{"compound": "monolayer GaTe on RhTe2", "method": "r2SCAN+rVV10 with HSE06 band edges", "remark": "this method failed a lab check: a barrier's change between two contacts, against spectra", "φBn [eV]": 1.03, "φBp [eV]": 1.09}
{"compound": "Mg4TiN4", "space_group": "Cmcm", "method": "r²SCAN", "mass density [g cm⁻³]": 3.05, "decomposition energy (negative if stable) [meV per atom]": 123, "cohesive energy of the solid [eV per atom]": 4.49}
{"compound": "LaBr3(10-10) on Si(111)", "method": "r2SCAN+rVV10", "minimum atom–atom distance between film and substrate [Å]": 2.46}
{"compound": "HfSnO4", "space_group": "P2/c", "method": "r²SCAN", "elastic shear modulus [GPa]": 88, "Young's modulus [GPa]": 230}
{"compound": "interface of InAlN (In fraction 0.3125) with GaN on a (10−10) Al0.125Ga0.875N substrate", "method": "HSE06+SOC", "CBO (GaN − In0.3125Al0.6875N) [eV]": 0.205, "computed bandgap of GaN [eV]": 3.27}
{"compound": "Na2S(110) on CuInSe2(110)", "method": "r2SCAN+rVV10", "separation work [J/m²]": 0.617, "minimum atom–atom distance between film and substrate [Å]": 2.51, "interface dipole potential [eV]": -1.36}
{"compound": "chalcopyrite cadmium silicon diarsenide", "method": "r2SCAN+rVV10", "bulk elastic modulus [GPa]": 71}
{"compound": "KHoS2(0001) on rhombohedral Al2O3(0001)", "method": "r2SCAN+rVV10", "separation work [J/m²]": 0.718, "minimum atom–atom distance between film and substrate [Å]": 2.49, "interface dipole potential [eV]": -2.37}
{"compound": "PtGe(101) on SrZn2As2(0001)", "method": "r2SCAN+rVV10", "remark": "this method failed a lab check: work of separation", "separation work [J/m²]": 1.43}
{"compound": "CoSn2(101) on MgRh2O4(110)", "method": "r2SCAN+rVV10", "remark": "this method failed a lab check: work of separation", "separation work [J/m²]": 2.72}
{"compound": "interface of AlSb with InAsSb (Sb fraction 0.125) on a (001) Al0.625Ga0.375Sb substrate", "method": "HSE06+SOC", "CBO (InAs0.875Sb0.125 − AlSb) [eV]": -1.43, "VBO (AlSb − InAs0.875Sb0.125) [eV]": 0.0443, "computed bandgap of AlSb [eV]": 1.51, "computed bandgap of InAs0.875Sb0.125 [eV]": 0.128}
{"compound": "cubic double perovskite Ba2YBiO6", "measured": "volume = 15.73 Å³/atom (diffraction)", "method": "r²SCAN", "cell volume per atom [Å^3/atom]": 15.9}